Formula & Space group & System & Method & Remark & Result & lab value \\
\hline
bixbyite-type Al$_{2}$O$_{3}$ & - & - & r²SCAN & - & calculated E$_{g}$^dir 6.048 eV & Al2O3 (hR10, R-3c): band gap = 8.7 eV (ceramic, >99% purity) \\
MoCsF$_{3}$ & Pm$\bar{3}$m & - & CHGNet 0.3.0 (machine-learned potential) & - & arithmetic mean of the Voigt and Reuss shear moduli 20.14 GPa; VRH-averaged elastic modulus E 55.17 GPa; C11 95.14 GPa; C12 58.13 GPa; C44 21.31 GPa; Hill-averaged Poisson ratio 0.369 & - \\
tetragonal Ru$_{2}$Si$_{3}$ & P$\bar{4}$c2 & +1.5% biaxial strain in the (001) plane & PBEsol & - & unit cell dimension a 5.633 Å; lattice parameter c 8.741 Å; ρ 6.858 g/cm³; average distance from each atom to its closest neighbor 2.335 Å; shortest Si–neighbor distance in the first coordination shell 2.311 Å; longest Si–X distance (X = first-shell neighbor) 2.441 Å & unstrained Ru2Si3 (tetragonal, P-4c2): density = 6.96 g/cm³ (300 K); unstrained Ru2Si3 (P-4c2): a = 5.526, c = 8.823 Å (diffraction) \\
Zn$_{5}$CdS$_{4}$Se$_{2}$ & P3m1 & -0.8% uniaxial strain along [1-100] & PBE & - & unit cell dimension a 3.948 Å; lattice parameter c 19.59 Å; ρ 4.529 g/cm³; average distance from each atom to its closest neighbor 2.386 Å; shortest Se–neighbor distance in the first coordination shell 2.453 Å; longest Se–X distance (X = first-shell neighbor) 2.663 Å & - \\
TiSiC$_{2}$ & P3m1 & - & r²SCAN & doubtful: it includes the strain energy of another functional's geometry & E$_{f}$ -0.28 eV per atom & - \\
Mn & Im-3m & - & PBE & not the ground state & electronic density of states near the Fermi level (within about 0.2 eV) 2.057 states/eV per atom; mean Fermi speed 2.616 10⁵ m/s; spin polarisation in the vicinity of the Fermi level 52.02 %; C12 241.8 GPa; C44 140.1 GPa; highest spin moment of any atom 0.812 μ_B & Mn (I-43m): ordered moment = 1.9 μB (for Mn) \\
NaC & I4$_{1}$/acd & - & HSE06@PBE & - & calculated E$_{gap}$ 4.61 eV & - \\
rutile MgF$_{2}$ & P4$_{2}$/mnm & - & PET-OMat-S+D3(BJ) (machine-learned potential) & - & V/N 11.1 Å3/atom & volume = 10.88 Å³/atom (diffraction) \\
Sn$_{2}$Si$_{3}$ & R$\bar{3}$m & on the lattice of Ge2Si3 & LDA & - & electronic density of states near the Fermi level (within about 0.2 eV) 0.126 states/eV per atom & - \\
thortveitite-type In$_{2}$Ge$_{2}$O$_{7}$ & - & +2% uniaxial strain along [010], other dimensions held & PBEsol & - & harmonic mean of the directional hole effective masses 1.254 mₑ; strain energy 2.389 meV/atom; applied uniaxial stress (σ > 0 for tension) 3.353 GPa & - \\
HgNiF$_{3}$ & Pm$\bar{3}$m & spins alternating (110) planes & PBEsol & doubtful & electronic density of states near the Fermi level (within about 0.4 eV) 0.459 states/eV per atom & - \\
MoTiHf$_{2}$Si$_{4}$ & Pmmm & - & PBE & - & unit cell dimension a 3.699 Å; b 4.590 Å; lattice parameter c 7.551 Å; ρ 7.942 g/cm³; average distance from each atom to its closest neighbor 2.608 Å & - \\